AlIn2Sb3 (11-20) surface (P3m1, trigonal), 4.5 Å slab / DFT-PBEsol / calculated band gap 1.16 eV
SnSSe (P63mc), sheet, 2 layers / HSE06@PBE / calculated band gap 1.32 eV; vs experiment: SnSSe (alloy, P-3m1): band gap 1.59 eV (nanostructure, diffuse reflectance)
AlAsIn2P2 (100) surface (Imm2, orthorhombic), 8.3 Å slab / hybrid DFT (HSE06) (remark: doubtful: the k-points may have missed a band edge, or a crossing of bands) / calculated band gap 2.22 eV
NaCl-type SnTe (001) surface, 12.8 Å slab / HSEsol (remark: doubtful: the step to a band edge, which was taken from another method's bands, may not hold here) / calculated band gap 0.86 eV; vs experiment: bulk SnTe (Fm-3m): band gap 0.18 eV
Ni (Fm-3m), (111) surface, 4.0 Å film / PW91 / calculated band gap 0.00 eV; vs experiment: bulk Ni (Fm-3m): band gap 0 eV (a metal, no gap)
ordered RbBSe2.25S0.75 (P1, triclinic) / HSE06@PBE / calculated band gap 2.66 eV
BiCl8Hg3S2Sb (Cm, monoclinic) / r2SCAN+D3(BJ) / calculated band gap 3.13 eV
AlCZr2 MAX phase (P63/mmc, hexagonal) / DFT-PBE / calculated band gap 0.00 eV
O4TaY (010) surface (P21/c, monoclinic), 7.4 Å slab / DFT-PBE / calculated band gap 3.62 eV; vs experiment: bulk O4TaY (phase not stated): optical gap 5.1 eV (absorbance spectrum)
YSc5N6 (P2/m) / DFT-PBEsol / calculated band gap 0.00 eV
AlGaO3 (11-20) surface (R3c, rhombohedral), 7.3 Å slab / HSE06@PBE / calculated band gap 3.96 eV; vs experiment: AlGaO3 (alloy, R-3c): band gap 6.45 eV (film, XPS energy-loss onset)
t-O2Zr / hybrid DFT (HSE06) / calculated band gap 5.70 eV; vs experiment: band gap 5.8 eV (tetragonal)
wurtzite BN (11-20) surface, 6.4 Å slab / HSE06@PBE / calculated band gap 5.03 eV; vs experiment: bulk BN (adamantine): band gap 6.5 eV (300 K)
ordered Hf0.5Ti0.5O2 (010) surface (P21212, orthorhombic), 10.1 Å slab / DFT-PBEsol / calculated band gap 2.92 eV; vs experiment: Hf0.5Ti0.5O2 (orthorhombic, Pbcn): optical gap 3.42 eV (film, as deposited, indirect allowed transition, XPS Hf:Ti 0.48:0.52, optical absorption)
α-LiNOSi (100) surface, 13.0 Å slab / WC / calculated band gap 3.65 eV
ordered Zr0.5Ti0.5O2 (I41/a, tetragonal) / PBE0 / calculated band gap 5.58 eV; vs experiment: Zr0.5Ti0.5O2 (alloy, Pbcn): band gap 3.65 eV (diffuse reflectance at room temperature)
HgSe, thin (110)-oriented layer, with a thickness of about 9 Å / DFT (LDA) / calculated band gap 0.55 eV
H4KNaPd (I-4m2, tetragonal) / HSEsol / calculated band gap 3.47 eV
SnGe3S2Se2 (Pm), sheet, 1 layer / optB88-vdW / calculated band gap 1.43 eV
chalcopyrite AgGaS2 (I-42d), (110) surface, 7.9 Å film / HSE06@PBE / calculated band gap 2.87 eV; vs experiment: bulk AgGaS2 (I-42d): band gap 2.73 eV (direct)
SeTeZr (R3m, rhombohedral), isolated sheet, 1L nanosheet / rSCAN / calculated band gap 0.55 eV
MgZn7O8 (Fm-3m) / DFT-PBEsol / calculated band gap 1.06 eV
Cd3HgSSe3 (R3m) / DFT-PBEsol / calculated band gap 0.18 eV
wurtzite AlN (10-10) surface (P63mc, hexagonal), 10.8 Å slab / HSE06@PBE / calculated band gap 3.84 eV; vs experiment: bulk AlN (P63mc): band gap 6.19 eV (7 K)
CuLaOSe (100) surface (P4/nmm, tetragonal), 6.1 Å slab / PBE+D3 / calculated band gap 1.00 eV; vs experiment: bulk CuLaOSe (P4/nmm): band gap 2.8 eV (powder, diffuse reflectance absorption edge)
Cd2MgTe3 (11-20) surface (P3m1, trigonal), 9.3 Å slab / HSE06@PBE / calculated band gap 2.34 eV
InS2Sb3SeTe3, isolated sheet / DFT-PBE / calculated band gap 0.59 eV
HfIrSi2 (Pmn21) / DFT-PBE / calculated band gap 0.00 eV
MoWO6 (Amm2) / HSE06@PBE / calculated band gap 2.99 eV
ordered TlInI0.75Cl0.25Br (I4mm, tetragonal) / DFT (LDA) / calculated band gap 0.98 eV
Al4NbTi (010) surface (Amm2, orthorhombic), 5.9 Å slab / DFT-PBE / calculated band gap 0.00 eV
CMoW (001) surface (P21212, orthorhombic), 12.0 Å slab / DFT (r2SCAN) / calculated band gap 0.00 eV